Simulation summary

compound & space group & case & theory & remark & result & expt. \\
\hline
Y2AgZn4Al3 & P-4m2 & neutral Zn vacancy (site 3 of 3), 30-atom cell & DFT (r2SCAN) & - & mean outward NN displacement Δr around the defect -0.504 Å; maximum host-atom displacement 1.943 Å & - \\
HfWSi$_2$C$_4$ & P3m1 & (11$\bar{2}$0) facet, 6.4 Å slab & DFT (r2SCAN) & - & vacuum work function 3.97 eV & - \\
Ba$_2$Zn$_4$InGe$_3$ & P$\bar{4}$m2 & neutral N interstitial (N$_{i}$), 30-atom supercell, referenced to the pure elements & hybrid DFT (HSE06) & doubtful: it includes the strain energy of another functional's geometry & formation enthalpy 1.30 eV & - \\
Zn$_4$As$_5$P$_3$ & P1 & - & DFT (LDA) & doubtful: it includes the strain energy of another functional's geometry & ΔE$_{mix}$ vs. Pna21 ZnP$_2$ and Pna21 ZnAs$_2$ 17.19 meV per atom & - \\
Sr$_6$TiMnSn$_2$O$_{14}$ & Amm2 & - & DFT (r2SCAN) & - & mean atomic volume 13.4 Å³/atom & - \\
Pd$_4$In$_3$Al & P4/mmm & (110) facet, 11.1 Å slab & DFT (PBEsol) & - & surface energy γ 1.04 J/m2 & - \\
beta-LiAlH$_4$ & - & - & DFT (LDA) & - & theoretical largest energy gap near the Fermi level 3.690 eV; theoretical electronic gap between occupied and empty levels 3.690 eV & - \\
Au5Ag2 & C2/c & (001) surface, 7.5 Å film & hybrid DFT (HSE06) & - & vacuum work function 4.59 eV & - \\
GaAlNAs & P2221 & Sb substituting for As, 1 in 8 & hybrid DFT (HSE06) & - & N(E) within ~0.4 eV of E$_F$ 0.117 states/eV per atom & - \\
YZr$_3$N$_4$ & Pm$\bar{3}$m & Ta incorporated on the Zr sublattice (Ta$_{Zr}$), 1/12 substitution & optB88-vdW & - & N(E) within ~0.4 eV of E$_F$ 0.308 states/eV per atom & - \\
AlB2-type ScB2 & P6/mmm & (10-11) surface, 17.1 Å film & DFT (r2SCAN) & - & surface energy γ 2.45 J/m2 & - \\
Ta$_3$MoS$_7$Se & R3m & neutral Mo antisite on the Ta site (Mo$_{Ta}$) (site 2 of 3), simulation box of 36 atoms & r²SCAN+D3(BJ) & - & mean outward NN displacement Δr around the defect -0.033 Å; maximum host-atom displacement 0.036 Å & - \\
Zr3TiTe8 & R-3m & sheet, 1 layer & rVV10 & - & formation enthalpy -0.66 eV atom⁻¹ & - \\
CrNi5Zn4 & P4/mmm & (110) surface, 3.6 Å film & DFT (r2SCAN) & - & N(E) within ~0.2 eV of E$_F$ 0.867 states/eV per atom & - \\
Ca2AuO2Cl & R-3m & - & HISS & - & theoretical band gap 4.30 eV & - \\
γ-VH2 & Fm-3m & Sn substituting for V, 1 in 16 & AM05 & doubtful: the result may owe much to the strain of another method's geometry & N(E) within ~0.4 eV of E$_F$ 0.586 states/eV per atom; spin polarisation of the electronic states near the Fermi level 9.39 %; net spin magnetic moment per cell 5.311 μ_B; max. atomic spin moment m$_s$ 0.515 μ_B & - \\
Ir3Rh & I4/mmm & (100) surface, 3.8 Å film & HISS & doubtful: it includes the strain energy of another functional's geometry & surface energy γ 3.32 J/m2 & - \\
CdGa5Al5O16 & Cm & neutral Ga vacancy (site 1 of 4), 27-atom cell & DFT (r2SCAN) & - & net spin magnetic moment per cell 3 μ_B; max. atomic spin moment m$_s$ 0.590 μ_B & - \\
Ti$_2$V$_2$GaS$_8$ & Imm2 & Zr incorporated on the Ti sublattice (Zr$_{Ti}$), 1/4 substitution & PBEsol+DMFT & - & highest long-lived on-site d-electron moment in the paramagnetic (PM) phase 1.044 μ_B; instantaneous d-shell moment (maximum over sites) 2.024 μ_B & - \\
HfZrMoZn & P4mm & V substituting for Zr, 1 in 8 & DFT (r2SCAN) & - & substitution energy E$_{sub}$ 0.62 eV & - \\
PtNi$_3$Si$_2$ & P4mm & Al incorporated on the Si sublattice (Al$_{Si}$) (next to 5 Ni and 4 Pt), 1/8 substitution & hybrid DFT (HSE06) & - & substitution energy E$_{sub}$ -0.21 eV & - \\
BaMnP & P4/nmm & (100) facet, 3.8 Å slab & DFT (PBEsol) & - & average nearest-neighbor distance 2.505 Å; film thickness (nucleus to nucleus) 2.444 Å; separation of the closest pair of atoms 2.222 Å & - \\
Sn$_2$PtS$_6$ & C2/m & nanosheet, 2 monolayers & HSE06+D3 & - & cleavage energy E$_{cl}$ 0.25 J/m2 & - \\
CaC12 & P6/mmm & sheet, 1 layer & vdW-DF-C09 & - & cleavage energy E$_{cl}$ 0.76 J/m2 & - \\
SrAgAl2Si & Imm2 & (100) surface, 6.3 Å film & v2-sregTM & - & vacuum work function 3.82 eV & - \\
MoPAs & Cmc2$_1$ & (010) facet, 5.7 Å slab & DFT (r2SCAN) & - & average nearest-neighbor distance 2.404 Å; film thickness (nucleus to nucleus) 4.771 Å; separation of the closest pair of atoms 2.377 Å & - \\
PtAu$_2$Cu$_3$ & C2/m & neutral Cu vacancy (V$_{Cu}$) (next to 6 Au, 4 Cu and 2 Pt), simulation box of 36 atoms & r²SCAN+SOC & - & N(E) within ~0.4 eV of E$_F$ 0.323 states/eV per atom & - \\
Pt$_7$Sn$_3$ & C2/m & (100) facet, 7.6 Å slab & DFT (PBEsol) & - & N(E) within ~0.2 eV of E$_F$ 0.483 states/eV per atom & - \\
Hf6Al2N & Fm-3m & (111) surface, 15.0 Å film & hybrid DFT (HSE06) & - & N(E) within ~0.2 eV of E$_F$ 0.587 states/eV per atom & - \\
TiW & Pmmn & neutral Ti vacancy (V$_{Ti}$) (next to 8 Ti and 6 W), simulation box of 32 atoms & DFT (r2SCAN) & - & N(E) within ~0.4 eV of E$_F$ 1.051 states/eV per atom & - \\
ZrFeRhGa & F$\bar{4}$3m & (110) facet, 6.5 Å slab & DFT (r2SCAN) & - & net spin moment 0.48 Bohr magnetons per atom & - \\
Li$_2$ZnGeSe$_4$ & Pc & - & DFT (r2SCAN) & - & unit-cell parameter a 6.592 Å; b-axis lattice constant 6.886 Å; lattice constant c 10.56 Å & a = 6.551, b = 6.859 Å (single crystal, 296 K, single-crystal X-ray diffraction, on the paper's own axes) \\